First-principles data

crystal & symmetry & case & theory & average volume per atom [Å^3/atom] & measured \\
\hline
γ-gallium monoselenide & - & (0001) biaxial strain, ε = +3% & PBE+D3(BJ) & 25.4 & unstrained GaSe (P63/mmc): volume 24.24 Å³/atom (diffraction) \\
ordered Ta1.5Nb0.5O5 & Pmm2 & (100) biaxial strain, ε = +1% & DFT (PBEsol) & 12.6 & - \\
Sr2InVS6 & Pmm2 & at 2 GPa & PET-OMAD-S (machine-learned potential) & 22.9 & - \\
MnFePt6 & P4/mmm & - & PET-OMat-S (machine-learned potential) & 15.0 & - \\